## Cu$_{2}$Ru (P$\bar{3}$m1, trigonal)
HISS results
DOS near E$_{F}$ (about ±0.2 eV): 0.439 states/eV per atom
avg. Fermi velocity v$_{F}$: 7.008 10⁵ m/s

## Hf2SiO (P63/mmc), +1.5% biaxial strain in the (0001) plane
r²SCAN results
ΔE vs. the undeformed cell: 4.803 meV per atom
mean biaxial stress (tension positive): 3.336 GPa

## CoF$_{6}$Sn (R$\bar{3}$, rhombohedral)
GGA-PBEsol results
unit-cell edge length c: 13.77 Å
D$_{calc}$: 4.452 g/cc
mean nearest-neighbor separation: 1.992 Å
mean separation ⟨d⟩ between fluorine and its 2 closest neighbors: 2.001 Å
expt.: a = 5.211, c = 13.933 Å (diffraction)

## cubic perovskite barium zirconate, -1% [001] uniaxial strain
GGA-PBEsol results
theoretical bandgap energy: 3.1 eV
expt.: unstrained BaZrO3 (cubic perovskite, Pm-3m): band gap = 5.3 eV

## Ba4Mg2Sb3As (Cm)
PET-MAD-S 1.6 (machine-learned potential) results
shear modulus (VRH average): 21.34 GPa
E$_{VRH}$: 52.66 GPa
polycrystalline Poisson's ratio ν (Hill average): 0.234
speed of sound (longitudinal, polycrystalline): 3.638 km s⁻¹
transverse sound velocity v$_{t}$ of the polycrystalline aggregate: 2.143 km s⁻¹
Debye temperature from elastic constants: 212.0 K

## Al$_{2}$N$_{4}$ScY (R3m, rhombohedral)
r²SCAN results
reciprocal of the direction-averaged inverse hole effective mass: 0.431 m₀

## ZrS$_{2}$ (zirconium disulfide) (C2/m, monoclinic)
GGA-PBEsol results
remark: doubtful
ε(0): 43
expt.: ZrS2 (CdI2 type, P-3m1): static permittivity = 34.5 (in the basal plane, 298 K, from oscillator fit to reflectance, infrared reflectance)

## CuBiSe2 (R3m)
optB88-vdW results
lowest zone-centre optic mode frequency (negative when imaginary): 43.38 cm-1

## YAg2Zn2 (I4/mmm)
HSEsol results
DOS near E$_{F}$ (about ±0.2 eV): 0.437 states/eV per atom

## Ag$_{2}$Cl$_{6}$RbY (R$\bar{3}$, rhombohedral), with the lattice vectors of KAg$_{2}$YCl$_{6}$
GGA-PBEsol results
remark: without LO-TO splitting
highest Γ-point phonon frequency: 257 cm-1

## ordered Ge$_{1.5}$Si$_{1.5}$C (Pmm2, orthorhombic), pressure: 4.5 GPa
r²SCAN results
DOS near E$_{F}$ (about ±0.2 eV): 0.025 states/eV per atom

## Al2BiSbO8 (Immm)
r²SCAN+D4 results
electron effective mass m*: 0.25 m₀